DFT results

trigonal SrThI6 [P-31c, no. 163] by HSE06 hybrid DFT → calculated minimum direct band gap 4.08 eV
tetragonal CaF2 [I4/mmm, no. 139] by DFT (PBE) → formation energy per atom -3.52 eV per atom; vs experiment: CaF2 (fluorite, Fm-3m): formation enthalpy = -1228 kJ/mol, or -4.2425 eV/atom (298.15 K)
monoclinic MnCl3 [C2/m, no. 12] by r2SCAN+rVV10 → formation energy per atom -1.41 eV per atom
trigonal MnSe [P-3m1, no. 164] by r2SCAN+rVV10 → calculated density 4.78 g/cm³, energy relative to the most stable decomposition products 73 meV per atom, atomisation energy per atom 3.94 eV per atom; vs experiment: MnSe (Fm-3m): density = 5.55 g/cm³ (288 K); MnSe (α, Fm-3m): cohesive energy = 697.5 kJ/mol (298 K, mass spectrometry)
hexagonal CsK2P [P6_3mc, no. 186] by r2SCAN meta-GGA → formation energy per atom -0.32 eV per atom
cubic Pr2WN4 [Fd-3m, no. 227] by HSE06 hybrid DFT (remark: 4f levels left out) → calculated minimum direct band gap 1.17 eV
orthorhombic perovskite SrHfO3 [Pnma, no. 62] by HSE06 hybrid DFT → calculated Eg 5.85 eV; vs experiment: SrHfO3 (Pnma): band gap = 6.1 eV (film, spectroscopic ellipsometry)
tetragonal RhIrO4 [P-42_1m, no. 113] by r2SCAN meta-GGA → calculated density 9.47 g/cm³, energy relative to the most stable decomposition products 5 meV per atom, atomisation energy per atom 4.96 eV per atom, electronic DOS g(EF) 0.41 per eV per atom
triclinic LiCuMn2O8(O2) [P1, no. 1] by DFT (PBE) → calculated Eg 0.74 eV
cubic Ca2MgZn3 [P4_132, no. 213] by r2SCAN meta-GGA → average volume per atom 21.3 A^3/atom
Li5GaS4 [P21/m] by DFT (PBE) → calculated density 2.27 g/cm³, energy relative to the most stable decomposition products 19 meV per atom, atomisation energy per atom 3.50 eV per atom
Na3Mo2Br9 [Cm], transition: Néel by r2SCAN+U fit to orders → Curie–Weiss temperature ΘCW from exchange parameters fitted to magnetic orderings -220 K
hexagonal HfCuGa [P-6m2, no. 187] by DFT (PBE) → average volume per atom 16.4 A^3/atom
orthorhombic FeNiBe6 [Pmmm, no. 47] by r2SCAN meta-GGA → average volume per atom 8.3 A^3/atom
tetragonal CsMnCoAs2 [P4/mmm, no. 123] by r2SCAN meta-GGA → formation energy per atom -0.47 eV per atom
monoclinic Pr4Mn3GeO12 [P2_1, no. 4] by r2SCAN+U (remark: 4f moments left out) → magnetic moment per atom 0.00 μB per atom